Computed values

Calculations on As₅Ga₆P (C2) (+1% uniaxial strain along [100]) with AM05 yield a calculated energy gap of 0.55 eV.
With LAK, we obtain for La3LuSc2O9 (P3m1) a calculated energy gap of 3.42 eV.
With hybrid DFT (HSE06), we obtain for CuF₄Pt (Immm) (+1.5% uniaxial strain along [100]) a calculated energy gap of 0.00 eV.
Calculations on CaSeO3 (P21/c) (-0.75% biaxial strain in the (010) plane) with HLE17 yield a calculated energy gap of 5.04 eV.
Calculations on Al₄Ga₄Se₇Te (P3m1) (-0.75% biaxial strain in the (0001) plane) with HSE06+D3(BJ) yield a calculated energy gap of 1.25 eV.
Calculations on FeMnZn₄ (Immm) with DFT (PBEsol) yield a calculated energy gap of 0.00 eV.
Calculations on C₂MnN₂S₂ (C2/m) (spins parallel) with DFT (LDA) yield a calculated energy gap of 0.38 eV. When C2MnN2S2 (C2/m) is measured, the band gap is 4.2 eV (powder, diffuse reflectance).
With DFT (r2SCAN), we obtain for P (Pa3̄) (at 4.5 GPa) a calculated energy gap of 0.00 eV. When P (orthorhombic layered black phosphorus, Cmce) at ambient pressure is measured, the band gap is 0.3 eV (electrical measurements).
Calculations on Na₂O (P4₂/mnm) with DFT (r2SCAN) yield a calculated energy gap of 1.56 eV.
With DFT (r2SCAN), we obtain for IrNiSr₂ (R3m) a calculated energy gap of 0.00 eV.
Calculations on FeGa₂MnPt₄ (P4/mmm) with hybrid DFT (HSE06) yield a calculated energy gap of 0.00 eV.
Calculations on S₂W (P6̄m2) (at 0.5 GPa) with vdW-DF-cx yield a calculated energy gap of 1.14 eV. Experiment gives S2W (P-6m2) an optical gap of 2.02 eV (film, 1 layer, photoluminescence band centre).
Calculations on CH6BF4N3 (R3m) with HSE06+D3 yield a calculated energy gap of 7.45 eV. When it is measured, the optical gap is 6.42 eV (UV transmission cut-off edge).
With evGW0@r2SCAN, we obtain for Al2PAs (Pmn21) (+2.4% uniaxial strain along [010], other dimensions held) a calculated energy gap of 2.35 eV.
With DFT (r2SCAN), we obtain for wurtzite-stannite Cu₂GeHgS₄ a calculated energy gap of 0.37 eV. When Cu2GeHgS4 (Pmn21) is measured, the band gap is 1.6 eV (high-temperature orthorhombic).
With hybrid DFT (HSE06), we obtain for Br₆Rb₂U (Fm3̄m) (+4.5% biaxial strain in the (001) plane, other dimensions held) (remark: doubtful) a calculated energy gap of 0.00 eV.
Calculations on SnF4 (C2/c) with vdW-DF-cx yield a calculated energy gap of 2.08 eV.
With hybrid DFT (HSE06), we obtain for Co₄FeTa (F4̄3m) (on the lattice of HfFeCo4) a calculated energy gap of 0.00 eV.
Calculations on SrMgLi2Ga2 (P-3m1) with DFT (PBEsol) yield a calculated energy gap of 0.00 eV.
Calculations on NiPt₂Zn (Pmmm) (spins alternating (001) planes) with DFT (PBEsol) yield a calculated energy gap of 0.00 eV.
With hybrid DFT (HSE06), we obtain for In₃MnSr (Pm3̄m) (-1% uniaxial strain along [001]) a calculated energy gap of 0.00 eV.
With hybrid DFT (HSE06), we obtain for Br₂Li₅N (Immm) (-1.5% biaxial strain in the (001) plane) a calculated energy gap of 3.45 eV.
With hybrid DFT (HSE06), we obtain for Bi₅InSr₂ (Cmmm) a calculated energy gap of 0.00 eV.
With LAK, we obtain for N₄Sc₃Zr (Pm3̄m) a calculated energy gap of 0.00 eV.